Q: What does r²SCAN with HSE06 band edges give for a F_i center in 6H-RbMgF3?
A: The (+1/0) charge transition level above the VBM is 1.53 eV, the donor ionization energy (+1/0) is 7.76 eV, the acceptor ionization energy (0/-1) is 3.31 eV and the (0/-1) charge transition level below the CBM is 5.99 eV.

Q: What does r²SCAN+rVV10 with HSE06 band edges give for a Tm_Te center in orthorhombic MgMoTeO6 (P21212, No. 18)?
A: The photoluminescence linewidth at 300 K for recombination of a conduction-band electron with the defect in charge state 0 is 0.67 eV.

Task: estimate the r²SCAN with HSE06 band edges result for a S_Ge center in orthorhombic In2GeS4 (Pnma, No. 62) (remark: further charges may be stable).
Answer: (+2/0) charge transition level above the VBM 0.17 eV and (+2/0) charge transition level below the CBM 1.12 eV

Task: estimate the r²SCAN+rVV10 result for rhombohedral Ca2NiCu (R3m, No. 160).
Answer: area-normalized exfoliation energy 52.8 meV/Å^2, exfoliation energy 186 meV/atom, monolayer DOS at EF 0.89 per eV per atom, Φ_monolayer 3.07 eV and layer thickness between outermost atomic planes 3.55 Å

Task: estimate the HSE06 result for a Ba_Cs center in orthorhombic CsHoCdTe3 (Cmcm, No. 63) (remark: 4f levels left out).
Answer: (+1/-1) charge transition level above the VBM 2.00 eV and (+1/-1) charge transition level below the CBM 0.19 eV

Task: estimate the r²SCAN+U result for β-MnO2 (P42/mnm).
Answer: calculated E_gap 0.7 eV
Experiment gives it a band gap of 0.26 eV (powder).

Task: estimate the r²SCAN with HSE06 band edges result for N on O's site in BaTeO3 (P21/m) (site 2e at 0.85 0.25 0.89) (remark: further charges may be stable).
Answer: photoluminescence linewidth at 300 K for recombination of a conduction-band electron with the defect in charge state 0 0.53 eV

Q: What does r2SCAN give for tetragonal BaNiS2(111) surface (P4/nmm, No. 129) (outermost layer Ni, subsurface Ba)?
A: The surface energy per unit area is 0.5 J/m^2.

Q: What does DD-RSH-CAM give for La on Sr's site in SrZnSn(PO4)2 (P-1)?
A: The (+1/0) charge transition level above the VBM is 4.53 eV, the donor ionization energy (+1/0) is 1.38 eV, the acceptor ionization energy (0/-1) is 4.54 eV and the (0/-1) charge transition level below the CBM is 1.38 eV.

Task: estimate the r²SCAN with HSE06 band edges result for F on O's site in SrTiO3 (R-3c) (in the growth that favours it most) (remark: By its imaginary polar vibration the perfect crystal would distort at 0 K, and these numbers are for the undistorted form).
Answer: charge-state +1 formation energy (EF at the VB maximum) -3.24 eV and charge-state 0 formation energy (EF at the VB maximum) 0.16 eV

Q: What does r²SCAN+rVV10 give for orthorhombic Nd2Te3(100) surface (Pnma, No. 62) (outermost layer Te, subsurface Nd and Te)?
A: The surface energy per unit area is 0.7 J/m^2.

Task: estimate the r2SCAN result for tetragonal YFe4Al8(110) surface (I4/mmm, No. 139) (outermost layer YFe2, subsurface 2 Al).
Answer: vacuum work function 3.5 eV

Task: estimate the r2SCAN result for rhombohedral Y4Rh9Ge5(0001) surface (R-3m, No. 166) (outermost layer Ge, subsurface Y and, on the other side, outermost layer Y, subsurface 3 Rh).
Answer: averaged surface energy E_surf 1.74 J/m^2 and average isotropic surface stress (positive = tensile) 2.5 N/m

Task: estimate the r2SCAN result for a (0001)-oriented surface of trigonal Yb2O2(CN2) (P-3m1, No. 164) (outermost layer O, subsurface Yb, from the bulk band edges).
Answer: ionization energy 6.2 eV

Task: estimate the r2SCAN result for paired Al-on-Zr and Zr-on-Al antisites in rhombohedral Zr3Al4C6 (R-3m, No. 166) (charge: 0).
Answer: energy cost of swapping two nearby atoms 3.11 eV

Q: What does HSE06 give for a random alloy of HgSe0.738Te0.262 (P3221)?
A: The calculated fundamental gap including spin–orbit effects is 1.20 eV, the calculated direct band gap is 1.35 eV and the calculated bandgap bowing coefficient b is 0.36 eV.